Computed values

| formula | space group | functional | cell volume per atom [Å³ per atom] | observed |
|---|---|---|---|---|
| Li3Co2O5 | No. 2 | r2SCAN+U | 8.0 | - |
| WO3 | P31c | r2SCAN+D4 | 12.2 | WO3 (P21/c): volume = 13.22 Å³/atom (diffraction) |
| BaGeOS2 | No. 19 | r2SCAN+rVV10 | 24.4 | - |
| LaSeCl | No. 62 | DFT-PBE | 25.6 | - |
| BaPtP | No. 198 | DFT-PBE | 23.9 | - |
| S2O3Cl3 | P-1 | r2SCAN+D4 | 20.6 | - |
| Zr2AlGe2 | No. 59 | DFT-r2SCAN | 18.5 | - |
| cubic elpasolite Cs2KInCl6 | - | r2SCAN+rVV10 | 32.0 | - |
| Mg2BeAs2 | No. 122 | r2SCAN+rVV10 | 20.4 | - |
| K2Sr(SeO4)2 | R-3m | DFT-r2SCAN | 15.1 | - |
| SbO2 | P42/mnm | DFT-r2SCAN | 13.6 | SbO2 (Pna21): volume = 12.90 Å³/atom (diffraction) |
| lithium zinc germanate | No. 7 | DFT-r2SCAN | 10.8 | - |
| Li2AuCl3 | R-3m | r2SCAN+rVV10 | 19.2 | - |
| NaAuTe | No. 194 | HSE06+D3 | 23.7 | volume = 25.54 Å³/atom (diffraction) |
| Co3Be2Si | No. 71 | DFT-r2SCAN | 9.1 | - |
| Sm2Pd2Cd | No. 127 | DFT-r2SCAN | 22.9 | - |